Ca2LaNbO6 (space group R3, no. 146), external pressure of 4 GPa by RS-DDH → theoretical min. direct gap 6.132 eV
CsBaN3O6 (space group R3, no. 146) by r2SCAN0+SOC → theoretical min. direct gap 5.517 eV
HfRhP (space group F-43m, no. 216) by LDA → theoretical min. direct gap 1.128 eV
HfSiO4 (space group I41/amd), +2% biaxial strain in the (100) plane, other dimensions held by HSE06 (remark: doubtful: the k-points may have missed a band edge, or a crossing of bands) → theoretical min. direct gap 7.335 eV
C2BiO3 (space group C2/m, no. 12), under biaxial strain of -1.6% in the (100) plane by evGW@r2SCAN → theoretical min. direct gap 4.927 eV
ZrAuGa (space group F-43m) by sX-LDA → theoretical min. direct gap 0.406 eV
Mg4STe3 (space group Cm, no. 8) by rMS-RPBEl → theoretical min. direct gap 2.471 eV
K2NaH2F (space group Cm, no. 8) by DD-RSH-CAM → theoretical min. direct gap 6.834 eV
Li5PS (space group P4/mmm, no. 123), uniaxial [001] strain of +1.6%, laterally clamped by DSH → theoretical min. direct gap 3.419 eV
InGaAlSb3 (space group P3m1, no. 156) by r2SCAN0 → theoretical min. direct gap 1.360 eV
powellite (calcium molybdate), +2% equibiaxial strain in (001), other strain components zero by RS-DDH → theoretical min. direct gap 5.888 eV; vs experimental value: unstrained CaMoO4 (tetragonal scheelite, I41/a): band gap = 4.5 eV (single crystal, optical absorption)
Ba3SrAg4S6 (space group Cm, no. 8) by HSE06 → theoretical min. direct gap 2.383 eV
Sr2SnI6 (space group C2/m) by HSE06 → theoretical min. direct gap 3.186 eV
Cd3SSe2 (space group Cmc2_1, no. 36) by LDA → theoretical min. direct gap 0.594 eV
Ba2ZnF6 (space group P-3m1), -0.75% uniaxial strain along [0001] by HISS → theoretical min. direct gap 9.492 eV
KRhTe2 (space group P-3m1) by revM06 → theoretical min. direct gap 2.877 eV
silver aluminum sulfide (AgAlS2) (space group P3m1, no. 156) by HSE12 → theoretical min. direct gap 3.288 eV; vs experimental value: AgAlS2 (I-42d): band gap = 3.13 eV (single crystal, room-temperature gap)
MgAs4O8 (space group P-1) by r²SCAN → theoretical min. direct gap 2.071 eV
RbNaZnO2 (space group C2/c, no. 15) by PBEsol → theoretical min. direct gap 1.852 eV
CdAlSiN3 (space group P2_1, no. 4) by HSE06 → theoretical min. direct gap 4.165 eV
Mg2La2CuAgP4 (space group Cm, no. 8) by HSE06 → theoretical min. direct gap 1.127 eV
Al4AsSb3 (space group P3m1, no. 156), +1.5% uniaxial strain parallel to [0001] by HSE06 → theoretical min. direct gap 0.926 eV
ZnIn4P4S (space group R3m, no. 160) by optB88-vdW → theoretical min. direct gap 0.448 eV
Hf2SnS4TeSe (space group Cm, no. 8), sheared by +1.12% between the [100] and [010] axes by HSE06+D3(BJ) (remark: doubtful) → theoretical min. direct gap 1.195 eV
hexagonal lanthanum oxide (space group P-3m1, no. 164), -1% uniaxial strain parallel to [1-100] by mTASK → theoretical min. direct gap 5.860 eV; vs experimental value: La2O3 (C-form, Ia-3): optical gap = 5.6 eV (film, onset of strong absorption, UV absorption edge)
Cs2ZrBr5I (space group I4mm, no. 107), under biaxial strain of +1.6% in the (100) plane by LDA → theoretical min. direct gap 2.256 eV
scandium(III) selenide (Sc2Se3) (space group Immm, no. 71) by r2SCAN0 → theoretical min. direct gap 3.157 eV; vs experimental value: Sc2Se3 (Fddd): band gap = 2.13 eV
KBrCl2 (space group R-3m, no. 166), constrained to the RbBrCl2 lattice by HSE06 → theoretical min. direct gap 3.972 eV
Ba2MgCdZn2Se6 (space group C2/m, no. 12), +1.6% equibiaxial strain in (010), other strain components zero by HSE06 → theoretical min. direct gap 2.823 eV
TiPb2O6 (space group P-31m) by HSE06 → theoretical min. direct gap 2.416 eV
Mg2CdZn2S5 (space group I-4m2, no. 119) by HSE06 → theoretical min. direct gap 3.249 eV
GaAl2Sb3 (space group Imm2, no. 44) by evGW@r2SCAN → theoretical min. direct gap 1.898 eV